{"compound": "CoNiZr2", "space_group": "P2_1/m", "method": "LDA", "electronic DOS in a window of about ±0.2 eV centered on the Fermi energy [states/eV per atom]": 0.846}
{"compound": "Heusler FeCo2Ge", "space_group": "Fm-3m", "system": "+2.4% uniaxial strain along [110], other dimensions held", "expt.": "unstrained FeCo2Ge (Fm-3m): saturation moment per atom = 1.525 μB (polycrystal, magnetometry)", "method": "HSE06", "total magnetic moment per atom [μB per atom]": 1.5}
{"compound": "Ba4C2CuLiO10", "space_group": "I-42m", "system": "[100] axis strained uniaxially by +0.75%", "method": "r2SCAN", "lowest optical-branch frequency at the BZ center (negative for an imaginary mode) [cm-1]": 60.90}
{"compound": "RbCO3", "space_group": "R-3c", "method": "HISS", "C44 [GPa]": 6.39, "Poisson's ratio (Voigt–Reuss–Hill average)": 0.354, "v_L (polycrystal) [km/s]": 2.965, "polycrystalline shear wave velocity [km/s]": 1.411, "Debye temperature (elastic) [K]": 173.0}